Computed values

| Compound | Symmetry | System | Functional | Average volume per atom [Å^3/atom] | experimental value |
|---|---|---|---|---|---|
| W4S5Te3 | P3m1 | -1% uniaxial strain along [1-100] | vdW-DF-cx | 20.1 | - |
| orthorhombic ordered In0.75Ga0.25P0.25Sb0.75 | #25 | - | MACE-MPA-0 (machine-learned potential) | 31.9 | - |
| MnFe3 | R-3m | -0.5% biaxial strain in the (11-20) plane | MEAM (force field) | 11.8 | - |
| orthorhombic In3 P1 Sb2 | #44 | - | DFT (PBEsol) | 31.3 | - |
| NiCu2Zn | P4/mmm | at 12 GPa | DFT (PBE) | 11.2 | NiCu2Zn (P4/mmm) at ambient pressure: volume 12.01 Å³/atom (diffraction) |
| monoclinic Na2 O3 Ti1 | #15 | +1% uniaxial strain along [001] | DFT (PBEsol) | 11.0 | - |
| monoclinic Pb4 Se3 Sn1 Te2 | #8 | - | PET-OMAD-S (machine-learned potential) | 29.9 | - |
| NbWGeSi3 | Amm2 | +1.2% biaxial strain in the (100) plane | DFT (PBEsol) | 14.6 | - |